Computed values

In6AlAs6Sb in R3m, on the lattice of In6AlP6Sb
functional: GGA-PBEsol
lowest optical-branch frequency at the BZ center (negative for an imaginary mode): 15.79 cm^-1

RuNbHfN$_{3}$ in P312, no. 149
functional: r²SCAN
crystallographic density D$_{x}$: 10.57 g/cm3
⟨d$_{NN}$⟩: 2.212 angstrom
a-axis lattice constant: 5.178 angstrom
c lattice constant: 5.610 angstrom
average nearest-neighbor distance at the 6-coordinate Ru site: 2.228 angstrom

LiNa$_{3}$H$_{4}$Se$_{4}$ in P1, no. 1
functional: r²SCAN
mean interatomic distance between sodium and its 12 nearest neighbouring atoms: 3.293 angstrom

BeZn3Se4 in I-42m
functional: HSE
lowest optical-branch frequency at the BZ center (negative for an imaginary mode): 81.03 cm^-1

B8 magnesium telluride, (0001) in-plane biaxial strain of +1.5%
functional: AM05
strain energy: 3.501 meV/atom
average in-plane normal stress (+ tensile, − compressive): 1.427 GPa

Sc$_{2}$ZnO in R3m, no. 160
functional: MACE-MPA-0 (machine-learned potential)
elastic stiffness constant C$_{44}$: 45.92 GPa
VRH Poisson's ratio: 0.281
longitudinal sound speed in the polycrystalline material: 6.452 km s⁻¹
transverse acoustic velocity v$_{T}$ in polycrystalline form: 3.562 km s⁻¹
Debye temperature Θ$_{D}$ from the average sound velocity: 472.9 K

Mg$_{2}$SrCs$_{2}$S$_{4}$ in C2/m, no. 12
functional: PBEsol+D3(BJ)
atomic volume: 27.4 Å³/atom

Ti3Co2Ga3 in P-62m
functional: r2SCAN+rVV10
computed band-gap energy: 0.00 eV

VLiMgO$_{4}$ in Cmcm, no. 63, at a pressure of 5 GPa
functional: LDA+U
atomic volume: 10.0 Å³/atom
lab value: VLiMgO4 (Cmcm) at ambient pressure: volume = 10.80 Å³/atom (293 K, diffraction)

Cu$_{2}$Pt in Fm-3m, no. 225
functional: HSE12s
remark: without LO-TO splitting
highest phonon wavenumber at q = 0 (without LO–TO splitting): 186 cm^-1

ZrW2N3 in R32
functional: GGA-PBEsol
intrinsic resistivity at 300 K: 34.7 μΩ-cm

Sc2AgGa3 in Pmm2
functional: BEEF-vdW
DOS within ~0.4 eV of E$_{F}$: 0.558 states/eV per atom

Sn2Si3C3 in Pm, -0.5% biaxial strain in the (100) plane
functional: GGA-PBEsol
atomic volume: 14.8 Å³/atom

ZnLi$_{2}$BrCl$_{3}$ in Cm, no. 8
functional: r²SCAN
CBM effective mass: 0.43 m_0

Mg$_{3}$Cd$_{3}$Se$_{5}$Te in P3m1, no. 156
functional: HSE
formation enthalpy: -1.03 eV/atom

Ga$_{3}$RuMg$_{2}$ in R-3m, no. 166, -3% (0001) biaxial strain, out-of-plane dimension fixed
functional: GGA-PBEsol
lowest optical-branch frequency at the BZ center (negative for an imaginary mode): 49.72 cm^-1